Calculations on IO3 (space group P-1) with r²SCAN+D4 yield an energy barrier for interlayer sliding of 6.18 meV Å⁻² and a sliding energy barrier (higher value if there are two interlayer gaps) of 6.18 meV Å⁻².

With the study of doping limits (r²SCAN, against HSE06's band edges), we obtain for AlAsO3 (space group Pnma) a p-type doping limit relative to the valence band maximum of 0.39 eV and an n-type doping limit below the conduction band minimum of 3.55 eV.

With DFT (r2SCAN), we obtain for TaYB4 (space group P6/mmm) an average volume per atom of 10 Å^3/atom.

Calculations on Bi3Nd4Te (space group I4/mmm) with r²SCAN+rVV10 yield a shear elastic modulus of 35 GPa and an E-modulus of 88 GPa.

Calculations on W7Sr24SeO48 (space group P-1) with r²SCANh yield a calculated bandgap of 4.4 eV.

With DFT (r2SCAN), we obtain for TiW2Re (space group Immm) a ρ of 16.14 g/cm³, an energy relative to competing phases of 28 meV per atom, a cohesion energy of 7.25 eV atom⁻¹ and a Fermi-level density of states of 0.44 per eV per atom.

With DFT (r2SCAN), we obtain for Mg (space group P63/mmc) (no spin) an average volume per atom of 23 Å^3/atom.

With DFT (r2SCAN), we obtain for a (010)-oriented surface of Mo2Nb6Hf (space group C2/m) (remark: on (010), O next to Hf and Nb, H to Mo and Nb) a r2SCAN dissociative adsorption energy of H2O (adjacent fragments) of -2.76 eV.

Calculations on Pd5Mn3 (space group Cmmm) with DFT (PBEsol) yield a ρ of 10.25 g/cm³, an energy relative to competing phases of 1 meV per atom and a Fermi-level density of states of 0.49 per eV per atom.

With DFT (r2SCAN), we obtain for hexagonal Laves phase Be2Fe a bulk elastic modulus of 155 GPa.

Calculations on InMg2AgTe4 (space group I-42m) with derived from a search for surface states (r²SCAN+rVV10) (remark: may differ on a face or cut of like energy) yield a surface band gap as a percentage of the bulk gap at the semi-local level of 95 %.

Calculations on a (331)-oriented surface of C15 Ir2Zr with DFT (r2SCAN) yield a surface energy per unit area of 2.2 J m⁻².

With r²SCAN+rVV10, we obtain for a (201)-oriented surface of tetra-auricupride (AuCu) a surface energy per unit area of 1.6 J m⁻².

With G₀W₀@r²SCAN (with r²SCAN's spin-orbit coupling added), we obtain for Nb3NaO8 (space group Ibam) a calculated spin-orbit-corrected G0W0 minimum direct gap of 3.94 eV and a calculated E_g,dir − E_g (G0W0+SOC) of 0.05 eV.

Calculations on AgBaTeF (space group P4/nmm) with r²SCAN+rVV10 yield a shear elastic modulus of 18 GPa and an E-modulus of 49 GPa.

Calculations on the (101) surface of In4GeS3 (space group I4/mmm) with DFT (r2SCAN) yield a surface energy per unit area of 0.5 J m⁻².

With hybrid DFT (HSE06), we obtain for Cs3ReN3 (space group P21/c) a calculated bandgap of 2.2 eV.

With DFT (r2SCAN), we obtain for ZnLuCsS3 (space group Cmcm) a shear elastic modulus of 22 GPa and an E-modulus of 53 GPa.

Calculations on Cu2Sc5 (space group C2/c) with DFT (r2SCAN) yield a magnetic moment per atom of 0.0 Bohr magnetons per atom.

With DFT (r2SCAN), we obtain for Ga2BaAs2 (space group P2/m) a shear elastic modulus of 37 GPa and an E-modulus of 89 GPa.

Calculations on a (001)-oriented surface of Hf4O (space group Cmce) with DFT (r2SCAN) (remark: on (001), with the saddle 3.34 eV below the gas) yield a DFT-r2SCAN reaction barrier for N2 dissociation starting from the free molecule and clean surface of 0.00 eV.

With DFT (r2SCAN), we obtain for a (20-1)-oriented surface of Zn16Si16Sb31P (space group C2) (remark: may be polar) a surface energy per unit area of 0.7 J m⁻².

With DFT (r2SCAN), we obtain for SnTa (space group P2_13) an average volume per atom of 20 Å^3/atom.

Calculations on HfGa2O5 (space group Cmcm) with DFT (r2SCAN) yield an average volume per atom of 12 Å^3/atom.

Calculations on Hf4BaN6 (space group Cmcm) with QSGW with the vertex yield an E_g (QSGW with vertex corrections) of 1.73 eV and an E_g^dir (QSGW + vertex) of 1.73 eV.

Measurements on Zn2MgO3 (alloy, P63mc) find a band gap of 3.99 eV (film, optical transmission). With hybrid DFT (HSE06), we obtain for Zn2MgO3 (space group Cmc2_1) a calculated E_g (direct) of 3.43 eV.

Calculations on a (1-21)-oriented surface of Ga8CuAg7Se8S8 (space group P1) with DFT (r2SCAN) yield a surface energy per unit area of 0.4 J m⁻².

With DFT (r2SCAN), we obtain for Pb4SeS3 (space group R-3m) an average volume per atom of 27 Å^3/atom.

Calculations on Cs2PdAg2 (space group R-3m) with r²SCAN+rVV10 yield an average volume per atom of 41 Å^3/atom.

With DFT (r2SCAN), we obtain for cryolite-type YK3F6 (space group P2_1/c) a ρ of 2.88 g/cm³, an energy relative to competing phases of 22 meV per atom and a cohesion energy of 4.76 eV atom⁻¹.

With hybrid DFT (HSE06), we obtain for TaSmLiKO5 (space group P4/nmm) (remark: 4f levels left out) a calculated E_g (direct) of 4.84 eV.

Calculations on a (100)-oriented surface of WInO4 (space group P-1) with DFT (r2SCAN) yield a VBM depth below vacuum of 5.2 eV.